Within GGA-PBE, Cd4HgTe5 [Imm2] is found to have a bulk modulus of 34 GPa.

Within DFT-LDA, the (001) Hf3CN2 surface [Immm] (14.5 Å thick film) (remark: doubtful: it includes the strain energy of another functional's geometry) is found to have a specific surface energy of 3.13 J/m^2.

the (11-20) ordered Mg0.5Cd0.5Te surface [R3m] (4.6 Å thick film) was studied in LAK, where its VBM depth below vacuum equals 5.87 eV.

Within PBEsol+D3, the (11-20) ordered In0.5Ga0.5As0.5Sb0.5 surface [R3m] (6.6 Å thick film) is found to have an electron affinity of 4.52 eV.

Within PBEsol+D3(BJ), a 2D slab of beta-TeO2 [Pbca] (2L) is found to have a harmonic mean of the directional hole effective masses of 0.559 m_e.

Sr2Ca2AsPBr2 [I4/mmm] was studied in PET-OMAD-S+D3(BJ) (machine-learned potential), where its bulk modulus equals 48 GPa.

LiY3S3Se2 [P-62m] was studied in MACE-MPA-0 (machine-learned potential), where its average volume per atom equals 35.8 Å³/atom.

The (100) face of Sc2AlN3 (scandium aluminum nitride) [C2/m] (13.8 Å thick film) was studied in MACE-MPA-0 (machine-learned potential), where its specific surface energy equals 2.49 J/m^2.

Measurements on InP (P63mc) find a band gap of 1.42 eV (nanostructure, 300 K, photoluminescence). Within revPBE, a neutral In vacancy in wurtzite InP [P63mc] (36-atom cell) (remark: doubtful: the moment doesn't fit the electron count, so bands are partly filled on this k-mesh) is found to have a computed maximum bandgap in the neighbourhood of the Fermi energy of 0.584 eV and a computed occupied-unoccupied gap of 0.000 eV.

Within GGA-PBE, the (110) fct FePt surface (7.6 Å thick film) is found to have a DOS near EF (about ±0.2 eV) of 1.030 states/eV per atom and a maximum atom-resolved spin moment of 3.291 Bohr magnetons.

A (001) film of HfZrO4 (about 7 Å thick ({100} on the underlying tetragonal axes)) was studied in GGA-PBE, where its VBM depth below vacuum equals 5.78 eV.

Experimentally, GaAs (F-43m) has a formation enthalpy of -17 kcal/mol (298 K). zinc-blende GaAs [F-43m] was studied in SevenNet-l3i5 (machine-learned potential), where its formation energy per atom equals -0.35 eV atom⁻¹.

intermetallic Nb2WMo2 [I4/mmm] was studied in MACE-MPA-0 (machine-learned potential), where its polycrystalline shear modulus in the Voigt-Reuss-Hill approximation equals 86.19 GPa, its VRH-averaged elastic modulus E equals 233.9 GPa, its C11 equals 490.4 GPa, its C12 equals 170.4 GPa, its C13 equals 161.3 GPa and its C33 equals 487.1 GPa.

Within rev-vdW-DF2, WMoTe4 [C2/m] (remark: doubtful) is found to have a harmonic mean of the directional hole effective masses of 1.528 m_e.

the (0001) ordered W0.8Mo0.2 surface [R-3m] (18.2 Å thick film) was studied in GGA-PBE, where its DOS near EF (about ±0.2 eV) equals 0.475 states/eV per atom.

Within DFT-LDA, the (010) oP10-FeB4 surface (10.6 Å thick film) (remark: doubtful: it includes the strain energy of another functional's geometry) is found to have a specific surface energy of 4.11 J/m^2.

Y6Sc6In3Si2N13 [P1] (distant dopant pair) was studied in DFT-LDA (remark: doubtful: it includes the strain energy of another functional's geometry), where its pair binding energy (negative = bound) equals -0.779 eV.

Ni3RuPt2 [C2/m] was studied in r²SCAN (remark: doubtful), where its formation energy per atom equals -0.02 eV atom⁻¹.

LuSc5Ta2O14 (lutetium scandium tantalum oxide) [C2] was studied in GGA-PBEsol, where its density equals 6.402 g/cm3, its average nearest-neighbour interatomic distance equals 2.020 Å, its a-axis lattice constant equals 10.01 Å, its length of lattice vector b equals 7.140 Å, its cell parameter along the c axis equals 7.155 Å and its cell angle beta (conventional cell) equals 90.52 deg.

Within MACE-MPA-0 (machine-learned potential), a neutral missing oxygen atom (v_O) (site 5 of 6) in MgZn2O3 (magnesium zinc oxide) [P3m1] (36-atom simulation cell, with respect to the elemental phases) is found to have a formation energy E_f of 4.28 eV.

Within GFN1-xTB (tight binding), ordered In0.4Al0.6P [Imm2] is found to have an average volume per atom of 23.3 Å³/atom.

Within PBE+D3(BJ), AsP [P21] is found to have an a-axis lattice constant of 3.570 Å, a length of lattice vector b of 4.173 Å, a cell parameter along the c axis of 5.566 Å, a density of 4.473 g/cm3, an average nearest-neighbour interatomic distance of 2.368 Å and a mean bond length at the As site for 3-fold coordination of 2.380 Å.

the (001) pyrite-type PtP2 surface (5.7 Å thick film) was studied in SCAN, where its VBM depth below vacuum equals 5.62 eV.

A copper dopant on a lead site (Cu_Pb) in 4H-PbI2 (1 of 8 replaced) was studied in PET-OMat-S+D3(BJ) (machine-learned potential), where its substitutional energy equals 2.29 eV.

Within GGA-PBEsol, the (010) face of WRuO4 (tungsten ruthenium oxide) [Cmmm] (13.7 Å thick film) is found to have an electron work function of 5.33 eV.

Si substituting for Ga in YTi2Ga4 [I4/mmm] (1 in 16) was studied in GGA-PBEsol (remark: doubtful: it includes the strain energy of another functional's geometry), where its substitutional energy equals -0.23 eV.

Within LAK, a sheet of GeBi2SeTe3 [R3m] (2 layers) (remark: doubtful: the k-points may have missed a band edge, or a crossing of bands) is found to have a VBM depth below vacuum of 4.16 eV.

ordered W0.5Mo0.5S1.75Se0.25 [Pm] was studied in PET-OMAD-S+D3(BJ) (machine-learned potential), where its formation energy per atom equals -1.01 eV atom⁻¹.

Within revPBE, the (001) rock-salt PbSe surface (18.5 Å thick film) (remark: doubtful: it includes the strain energy of another functional's geometry) is found to have a specific surface energy of 0.11 J/m^2.

Within GGA-PBE, the (11-20) surface of Cd2AsCl [P3m1] (6.8 Å film) is found to have a computed smallest valence-to-conduction band gap at the same k-point of 1.035 eV.

Experimentally, W (Im-3m) has a mean surface energy of 2.9 J/m² (crystal-vapor). the (110) body-centered cubic W surface (9.0 Å thick film) was studied in WC (remark: doubtful: it includes the strain energy of another functional's geometry), where its specific surface energy equals 3.54 J/m^2.

Within r²SCAN+D3(BJ), K2Se3 [Cmc21] is found to have a maximum zone-centre phonon frequency ω_max of the modelled cell of 251.5 1/cm.